Simulation summary

Experiment gives unstrained ZrB2 (P6/mmm) a volume of 10.18 Å³/atom (diffraction). Calculations on AlB2-type ZrB2 in P6/mmm (+0.5% biaxial strain in the (10-10) plane) with MACE-MPA-0 (machine-learned potential) yield an atomic volume of 10.5 Å^3/atom. With PET-OMat-S (machine-learned potential), we obtain for YRu2P2 in I4/mmm an atomic volume of 15.7 Å^3/atom. Calculations on WZr₂HfN₄ in P2/m, #10 with PET-OMat-S (machine-learned potential) yield an atomic volume of 11.5 Å^3/atom. With HSE12s, we obtain for Ti3WZn2 in P4/mmm an atomic volume of 15.8 Å^3/atom. With MACE-MPA-0+D3(BJ) (machine-learned potential), we obtain for Ca4O4Br3Cl in Cm an atomic volume of 21.1 Å^3/atom. With r²SCAN, we obtain for Sc₂SrO₄ in Ama2, #40 (biaxially strained by +1% in the (010) plane) an atomic volume of 17.2 Å^3/atom. Calculations on Rh₂Re in Cmcm, #63 (biaxially strained by +2% in the (010) plane) with HSE06 yield an atomic volume of 14.0 Å^3/atom. With PET-MAD-S 1.6 (machine-learned potential), we obtain for CdMgCs₂AsP in I2₁2₁2₁, #24 an atomic volume of 30.2 Å^3/atom. Calculations on CuSn₂O₂Cl₂ in C2/m, #12 with rVV10 yield an atomic volume of 19.2 Å^3/atom. With PBEsol, we obtain for NbTaLa₂Se₈ in C2, #5 an atomic volume of 25.7 Å^3/atom. Experiment gives Si (Fd-3m) a volume of 20.02 Å³/atom (diffraction). With CAM-B3LYP, we obtain for hexagonal diamond Si in P6₃/mmc, #194 an atomic volume of 20.1 Å^3/atom. With MS-PBEl, we obtain for ordered CdSe₀.₅Te₀.₅ in P4̄m2, #115 an atomic volume of 32.4 Å^3/atom. With SCAN, we obtain for SnPb₃S₄ in R3̄m, #166 (under an applied pressure of 2 GPa) an atomic volume of 25.0 Å^3/atom. Calculations on Ba3Mn2O5 in Immm with r²SCAN (remark: not the ground state) yield an atomic volume of 16.4 Å^3/atom. With r²SCAN+D3(BJ), we obtain for Ga₆In₂Se₇S in P3m1, #156 (biaxially strained by +1% in the (0001) plane) an atomic volume of 25.7 Å^3/atom. With PET-OMat-S (machine-learned potential), we obtain for ordered Zr₀.₅Ti₀.₅C in P3̄m1, #164 an atomic volume of 11.6 Å^3/atom. Calculations on SnAg₇ in Fm3̄m, #225 (biaxially strained by +1.5% in the (111) plane) with GFN1-xTB (tight binding) yield an atomic volume of 18.5 Å^3/atom. With Stillinger-Weber (force field), we obtain for Hg4ZnS5 in I-4m2 an atomic volume of 24.0 Å^3/atom. Calculations on MgGaInO₄ in Imma, #74 with PBEsol yield an atomic volume of 11.6 Å^3/atom. Calculations on Ag3Zn in P63/mmc with SevenNet-l3i5 (machine-learned potential) yield an atomic volume of 17.1 Å^3/atom. With PET-MAD-S 1.6 (machine-learned potential), we obtain for RhYC₂ in Amm2, #38 (ε_[010] = -1%, uniaxial) an atomic volume of 13.3 Å^3/atom. With vdW-DF3-opt1, we obtain for Ag₂PdF₆ in P3̄1m, #162 an atomic volume of 14.0 Å^3/atom. With PET-OMAD-S (machine-learned potential), we obtain for BeCu2GeSe3S in Cm an atomic volume of 19.1 Å^3/atom. Calculations on Hf₃Sb in Pm3̄n, #223 with PBEsol yield an atomic volume of 20.8 Å^3/atom.